* GaAlP₂ (120) (#26): r2SCAN γ_surf 0.8 J/m²
* Tl₄In₂Cr₃HfTi₂Se₁₆ (#5): r2SCAN bulk elastic modulus 33 GPa
* TlAlTiGeO₆ (#5): r2SCAN E_f -2.4 eV per atom
* LuInSe₂ (#194): r2SCAN+rVV10 E_f -1.4 eV per atom
* YAl₃Se₆ (#163): r2SCAN cell volume per atom 36 Å^3/atom
* BPS₄ (#4): r2SCAN+rVV10 cell volume per atom 20 Å^3/atom; vs experiment: BPS4 (I222): volume = 22.15 Å³/atom (diffraction)
* NaCaGeTeSe₂ (#12): derived from HSE06, and from the study of doping limits (r2SCAN+rVV10, against HSE06's band edges) energy difference between the n-type and p-type doping limits 0.33 eV
* LaAg₅ (#191): r2SCAN crystal density 8.84 g/cm3, decomposition energy ΔEd (compound minus competing phases) 36 meV atom⁻¹, cohesive energy of the solid 3.21 eV per atom, DOS(EF) 0.52 per eV per atom
* K₃Mo₄O₁₂ (#148): r2SCAN+U, for its lowest face γs 0.24 J/m², ionisation energy (IE) for this crystal face 5.35 eV
* WMo₂GaSi₅ (001) (#1), slab: large: r2SCAN Ead of H using r²SCAN -0.24 eV
* chalcopyrite MgSnAs2 (I-42d), interstitial H: r2SCAN+rVV10 effective volume of one added hydrogen atom 12.3 Å3, change in total magnetic moment of the cell on adding one H atom 0.00 μ_B
* RaBa3SrO(O2)4 (P4/nmm), (001) surface: G0W0@r2SCAN, with the vacuum from r2SCAN IP (G0W0) 5.84 eV, electron affinity χ at the G_0W_0 level 1.10 eV
* Ca₇Pb₂Ge₇F₄₈ (#146): HSE06 calculated energy gap 5.0 eV
* Cu₂Re₃N₆ (#193): r2SCAN magnetization M 0.0 μB per atom
* Sc₈HfB₁₂N₂F (#160): r2SCAN crystal density 4.64 g/cm3, decomposition energy ΔEd (compound minus competing phases) 29 meV atom⁻¹, cohesive energy of the solid 6.42 eV per atom, DOS(EF) 0.25 per eV per atom
* BiBO3 (P21/c): r2SCAN elastic shear modulus 28 GPa, modulus of elasticity 73 GPa
* Sr3Pd2 (P63/mmc): r2SCAN E_f -0.5 eV per atom
* MgAlF₅ (#15): r2SCAN bulk elastic modulus 62 GPa
* double perovskite Ba₂InNbO₆: r2SCAN magnetization M 0.0 μB per atom
* Hf₂GeN₄ (#227): r2SCAN E_f -1.2 eV per atom
* Li2IrO3 (C2/c): r2SCAN bulk elastic modulus 138 GPa; vs experiment: Li2IrO3 (C2/m): bulk modulus = 106 GPa (single crystal, synchrotron single-crystal XRD to 3.8 GPa)
* Mo₃Ga₂Ge₄ (#43): r2SCAN+rVV10 calculated energy gap 0.0 eV
* PbO₂ (#2): r2SCAN cell volume per atom 15 Å^3/atom; vs experiment: PbO2 (P42/mnm): volume = 13.87 Å³/atom (diffraction)
* BeGa₂SiN₄ (#7): HSE06 calculated Eg (direct) 5.11 eV, crystal density 4.97 g/cm3